DFT results

Within HSEsol, monoclinic BiTl₂SbSe₄ in C2/m ((010)-plane biaxial strain: +1%) (remark: doubtful: the step to a band edge, which was taken from another method's bands, may not hold here) is found to have a calculated band gap of 0.00 eV.

rhombohedral GeGa₂Te₄ in R3̄m was studied in PBEsol, where its volume equals 25.8 Å³/atom.

Within r2SCAN, a sheet of PbSnO2 (-1.5% uniaxial strain along a shortest lattice vector) is found to have a calculated smallest direct gap of 3.034 eV.

Within PET-OMAD-S (machine-learned potential), rhombohedral ScInZn₃O₆ in R3m (+1% [112̄0] uniaxial strain) is found to have an energy relative to the unstrained cell of 0.511 meV/atom and a uniaxial stress, positive in tension of 1.300 GPa.

orthorhombic InCa₂ in Pnma ((001)-plane biaxial strain: -1%) was studied in PBE+D3(BJ), where its density of states within about 0.4 eV of the Fermi level equals 0.776 states/eV per atom.

In experiments on unstrained TiTe2 (P-3m1), the volume is 26.76 Å³/atom (diffraction). 1T-TiTe2 in P-3m1 (+2% biaxial strain in the (0001) plane) was studied in LDA, where its volume equals 25.5 Å³/atom.

Within PBE, YbTlSSe in R3m (remark: doubtful) is found to have a density of states within about 0.2 eV of the Fermi level of 0.648 states/eV per atom and a mean Fermi velocity of 2.730 10⁵ m/s.

Within r2SCAN, Hg2SbI in P-6m2 (at 0.5 GPa) is found to have a density of states at the Fermi level of 0.545 states/eV per atom and a mean Fermi velocity of 6.082 10⁵ m/s.

monoclinic SnHfS₄ in P2/m was studied in SevenNet-l3i5+D3(BJ) (machine-learned potential), where its lowest optical phonon at the zone centre (negative if imaginary) equals 67.57 cm⁻¹.

rhombohedral ZnK₄SbAs in R3m was studied in PBE, where its calculated band gap equals 0.77 eV.

Within PBE+U, Sr5Fe2IrO10 in I4/mmm is found to have a volume of 14.7 Å³/atom.

Within MACE-MPA-0 (machine-learned potential), theta-Ga₂Cu in P4/mmm (ε_biax = -2.25% in the (001) plane, all other strains zero) (remark: without LO-TO splitting) is found to have a top optical phonon of 221 cm-1.

Experiment gives AlCuO2 (P63/mmc) a volume of 9.99 Å³/atom (diffraction). Within PBE+D3, 2H-AlCuO₂ in P6₃/mmc is found to have a volume of 10.1 Å³/atom.

Experiment gives unstrained LuH2 (Fm-3m) a volume of 10.62 Å³/atom (diffraction). Within PBE, fluorite-type LuH₂ in Fm3̄m ((111)-plane biaxial strain: +1%) is found to have a volume of 10.7 Å³/atom.

CsCl-type AlRh was studied in r2SCAN, where its volume equals 13.2 Å³/atom.

Within PBEsol, Sb2Ga3P5 in R3m is found to have an energy of formation of -0.06 eV/atom.